Simulation summary

According to HSE06, the point defect La$_\text{Gd}$ in tetragonal GdV$_{2}$O$_{4}$ in I4$_{1}$/amd (1 in 4) (remark: not the ground state) has a DOS near E$_{F}$ (about ±0.4 eV) of 0.129 states/eV per atom, a spin polarisation of the electronic states near the Fermi level of 100 %, a total magnetic moment per cell of 41 μB and a largest atomic spin magnetic moment of 6.930 μB. According to PBEsol, Te substituting for As (site 1 of 2) in Ga4As3Bi in C2 (1 in 18) (remark: doubtful) has a substitution energy of 0.31 eV. At the r2SCAN level, monoclinic Na$_{2}$CuF$_{4}$(010) surface in P2$_{1}$/c (4.6 Å film) shows a largest atomic spin magnetic moment of 0.735 μB. According to r²SCAN-L, the neutral point defect H$_\text{i}$ in rhombohedral CrZrCN in R3m (28-atom cell, from the pure elements) (remark: not the ground state; doubtful: it includes the strain energy of another functional's geometry) has an energy of formation of 0.86 eV. According to TPSS, trigonal potassium chromium disulfide (KCrS$_{2}$) in P$\bar{3}$m1 has a largest atomic spin magnetic moment of 2.972 μB. Measurements on KCrS2 (R-3m) find an ordered moment of 3.04 μB (powder, for Cr, neutron diffraction). According to PBEsol, the neutral point defect V$_\text{Ca}$ in cubic CaAg$_{5}$ in F$\bar{4}$3m (24-atom cell, Ca-rich) (remark: doubtful) has an energy of formation of 2.67 eV. At the HSE06 level, Dy2CuGa in P4/mmm (remark: not the ground state) shows a DOS near E$_{F}$ (about ±0.2 eV) of 0.576 states/eV per atom, a spin polarisation of the electronic states near the Fermi level of 25.74 % and a largest atomic spin magnetic moment of 5.121 μB. At the mBEEF level, orthorhombic YPdGe$_{2}$ in Cmcm shows a DOS near E$_{F}$ (about ±0.2 eV) of 0.309 states/eV per atom. At the PBEsol level, the (110) surface of KCuH2 in C2/m (8.3 Å film) shows a slab thickness d between the centres of the outermost atoms of 7.997 Å and a minimum atomic pair distance r$_{min}$ of 1.535 Å. According to r2SCAN, hexagonal BaLaAu$_{4}$(11$\bar{2}$0) surface in P6/mmm (9.5 Å film) has a DOS near E$_{F}$ (about ±0.2 eV) of 0.512 states/eV per atom. According to HSE06, the point defect Li$_\text{Mg}$ in hexagonal Mg$_{3}$Y$_{3}$Cu$_{2}$Ga in P$\bar{6}$2m (1 in 9) has a DOS near E$_{F}$ (about ±0.4 eV) of 0.571 states/eV per atom. According to BLYP, the neutral point defect V$_\text{Sb}$ (site 3 of 4) in a sheet of Sb$_{4}$STe$_{5}$ (20-atom cell) (remark: doubtful) has an E$_{vac}$ − E$_{F}$ of 4.90 eV. At the PBE0 level, Al2Ga3N3As2 in C2 (remark: doubtful: it includes the strain energy of another functional's geometry) shows a mixing enthalpy with respect to C2 Al$_{5}$N$_{3}$As$_{2}$ and C2 Ga$_{5}$N$_{3}$As$_{2}$ of -37.33 meV per atom. According to PBEsol, Zn substituting for Fe in FePdNi2N in P4/mmm (1 in 6) has a substitution energy of 0.04 eV. At the r2SCAN level, a 2D sheet of rhombohedral germanium diiodide (GeI$_{2}$) in R$\bar{3}$m (3 layers) shows a CBM effective mass of 0.23 m0. According to LDA, the neutral point defect V$_\text{Al}$ (site 3 of 4) in orthorhombic InGa$_{2}$Al$_{5}$N$_{8}$ in Pmm2 (32-atom cell) (remark: doubtful) has a total magnetic moment per cell of 0.000 μB and a largest atomic spin magnetic moment of 0.000 μB. At the GAM level, MgZnRhO4 in Imma shows a DOS near E$_{F}$ (about ±0.4 eV) of 0.459 states/eV per atom, a spin polarisation of the electronic states near the Fermi level of -52.57 % and a largest atomic spin magnetic moment of 0.576 μB. At the LDA level, Ir substituting for Co in Sc3CoAl5 in Amm2 (1 in 4) shows a DOS near E$_{F}$ (about ±0.4 eV) of 0.545 states/eV per atom. At the GAM level, the neutral point defect Ti$_\text{i}$ in orthorhombic Ti$_{5}$Mo$_{3}$N$_{4}$ in Pmm2 (24-atom cell) shows a DOS near E$_{F}$ (about ±0.4 eV) of 0.632 states/eV per atom. According to MACE-MPA-0+D3(BJ) (machine-learned potential), monoclinic Bi$_{5}$SbTe$_{9}$ in Cm has an E$_{f}$ of -0.23 eV/atom. At the r2SCAN level, the neutral point defect V$_\text{Sc}$ in trigonal ScTiSnN in P$\bar{3}$m1 (32-atom cell) shows a DOS near E$_{F}$ (about ±0.4 eV) of 0.540 states/eV per atom. At the PBEsol level, monoclinic Sc$_{2}$CoSi$_{2}$ in C2/m shows an E$_{f}$ of -0.91 eV/atom. At the r²SCAN+rVV10 level, orthorhombic Ti$_{6}$RuCu$_{5}$(010) surface in Cmm2 (6.5 Å film) shows a specific surface energy of 2.07 J m-2. According to PET-OMAD-S (machine-learned potential), InGaAl₄Sb₂As₄ in Cm, No. 8 has a polycrystalline longitudinal sound velocity of 4.687 km/s, a polycrystalline transverse sound velocity of 2.619 km/s and a Θ$_{D}$ (elastic) of 294.1 K.